formula & space group & case & theory & remark & result & measured \\
\hline
In$_3$Mg$_8$(001) & C2/m, monoclinic & 11.1 Å film & DFT (LDA) & doubtful: it includes the strain energy of another functional's geometry & surface energy γ 0.87 J m⁻² & - \\
OTi$_{12}$Zr$_6$(0001) & R$\bar{3}$m, rhombohedral & 9.6 Å film & DFT-HSE06 & - & theoretical VBM–CBM gap 0.00 eV & - \\
NbNiSi$_2$ & P4/nmm, tetragonal & - & DFT-PBEsol & - & lowest Γ-point phonon frequency excluding acoustic modes (imaginary reported as negative) 151.8 cm-1 & - \\
Hg$_4$MgSTe$_4$ & I$\bar{4}$m2, tetragonal & - & PET-OMAD-S (machine-learned potential) & - & K$_0$ 42 GPa & - \\
CoIr$_2$Ru & I$\bar{4}$m2, tetragonal & ruthenium-site platinum (PtRu), 12.5% Pt & DFT-r2SCAN & - & near-E$_F$ spin polarization -6.40 %; net spin magnetization integrated over the cell 20.87 μ_B; max. atomic spin moment m$_s$ 1.995 μ_B & - \\
PtSi$_2$Zr$_2$(100) & P4/mbm, tetragonal & 6.3 Å film & DFT (LDA) & doubtful: it includes the strain energy of another functional's geometry & surface energy γ 2.23 J m⁻² & - \\
AlB2-type molybdenum diboride & - & molybdenum-site zirconium (ZrMo), 1 in 18 & DFT-HSE06 & - & N(E) within ~0.4 eV of E$_F$ 0.385 states/eV per atom & - \\
WVO4 & Pmn21 & - & DFT-HSE06 & doubtful: it includes the strain energy of another functional's geometry & E$_f$ -2.26 eV atom⁻¹ & - \\
ordered HfSe$_{1.5}$Te$_{0.5}$ & Pm, monoclinic & two-dimensional structure, 2 layers & r2SCAN+rVV10 & doubtful & EA 4.96 eV & - \\
Al$_{13}$Co$_4$ & Pnnm, orthorhombic & aluminum-site mercury (HgAl) (site 8 of 15), 1 in 78 & DFT (LDA) & - & N(E) within ~0.4 eV of E$_F$ 0.313 states/eV per atom & - \\
BeCdTe$_3$Zn & P3m1, trigonal & - & DFT-PBEsol & - & lowest Γ-point phonon frequency excluding acoustic modes (imaginary reported as negative) 30.89 cm-1 & - \\
Hf$_3$Mg$_5$ & P4/mmm, tetragonal & magnesium-site lead (PbMg) (site 3 of 3), 1 in 20 & DFT-r2SCAN & doubtful & ΔE$_{sub}$ -0.28 eV & - \\
MgCdTe2 & R3m & (11-20) surface, 11.4 Å film & DFT-HSE06 & - & EA 3.41 eV & - \\
SnTi$_5$ & - & film, in (100) orientation,, about 8 Å thick & DFT-r2SCAN & - & work function Φ 4.01 eV & - \\
Ni$_3$Pt$_4$Ta$_2$(001) & C2/m, monoclinic & 22.6 Å film & DFT-PBEsol & - & N(E) within ~0.2 eV of E$_F$ 0.819 states/eV per atom & - \\
ordered PtS$_{0.5}$Se$_{1.5}$ & P3m1, trigonal & selenium-site bromine (BrSe) (site 1 of 3), 8.33% Br & rev-vdW-DF2 & - & N(E) within ~0.4 eV of E$_F$ 0.329 states/eV per atom & - \\
NiP$_3$W$_2$(100) & C2/m, monoclinic & 6.1 Å film & r2SCAN+SOC & - & theoretical VBM–CBM gap 0.00 eV & - \\
F$_6$SnSr & Fm$\bar{3}$m, cubic & tin-site gallium (GaSn), 1 in 4 & WC & - & net spin magnetization integrated over the cell 1 μ_B; max. atomic spin moment m$_s$ 0.161 μ_B & - \\
TiAl3-type InPd$_3$ & - & palladium-site platinum (PtPd) (site 1 of 2), 1 in 24 & r2SCAN+rVV10 & - & N(E) within ~0.4 eV of E$_F$ 0.493 states/eV per atom & - \\
AsNb$_{10}$Sn$_3$Ta$_2$ & Pmmm, orthorhombic & tin-site lead (PbSn) (next to 10 Nb and 2 Ta), 1 in 6 & optB88-vdW & - & N(E) within ~0.4 eV of E$_F$ 1.012 states/eV per atom & - \\
As$_4$Ga$_6$InP$_3$ & R3m, rhombohedral & neutral arsenic antisite on the phosphorus site (AsP) (site 2 of 3), 42-atom cell & DFT-r2SCAN & - & average outward displacement of the defect's nearest neighbors 0.061 Å; maximum host-atom displacement 0.068 Å & - \\
S$_3$Sc$_8$Se$_3$Sn$_2$ & C2/m, monoclinic & - & DFT-r2SCAN & - & average volume per atom 20.7 A^3/atom & - \\
Ti4SbN2S & P-6m2 & neutral Sb vacancy, 32-atom cell, from the pure elements & DFT-HSE06 & doubtful: it includes the strain energy of another functional's geometry & formation energy 1.55 eV & - \\
chalcopyrite ZnGeP2 & I-42d & - & DFT-PBEsol & - & K$_0$ 83 GPa & bulk modulus 79 GPa (energy-dispersive x-ray diffraction in a diamond anvil cell) \\
Al$_3$CuY$_3$ & P$\bar{1}$, triclinic & aluminum-site germanium (GeAl) (next to 2 Al), 1 in 12 & r2SCAN+SOC & doubtful: it includes the strain energy of another functional's geometry & ΔE$_{sub}$ -1.34 eV & - \\
Mo$_5$Nb$_4$Ti(110) & P4/mmm, tetragonal & 9.0 Å film & r2SCAN+SOC & - & work function Φ 4.51 eV & - \\
fergusonite lanthanum niobate & C2/c, monoclinic & niobium-site lutetium (LuNb), 1 in 4 & vdW-DF2 & doubtful: it includes the strain energy of another functional's geometry & ΔE$_{sub}$ 3.53 eV & - \\
C$_3$GaGeNSi$_2$ & Pm, monoclinic & - & PET-OMAD-S (machine-learned potential) & - & longitudinal sound speed in the polycrystalline material 9.142 km s⁻¹; speed of sound (shear waves, polycrystal) 5.597 km s⁻¹; θ$_D$^el 829.3 K & - \\
Ag$_6$Au$_2$Sb(010) & Immm, orthorhombic & 8.7 Å film & r2SCAN+rVV10 & - & surface energy γ 1.16 J m⁻² & - \\
PdSi3P4 & I-42m & B substituting for Si (site 2 of 2), 1 in 12 & DFT-HSE06 & doubtful: it includes the strain energy of another functional's geometry & ΔE$_{sub}$ 0.86 eV & - \\
Sn$_7$Ti$_{10}$ & P$\bar{3}$1m, trigonal & titanium-site scandium (ScTi) (14-fold site), 1 in 20 & DFT-r2SCAN & - & N(E) within ~0.4 eV of E$_F$ 0.832 states/eV per atom & - \\
Cd$_2$Mg$_2$S$_3$Se & R3m, rhombohedral & neutral selenium vacancy defect (VSe), 32-atom cell, from the pure elements & DFT-PBEsol & - & formation energy 2.58 eV & - \\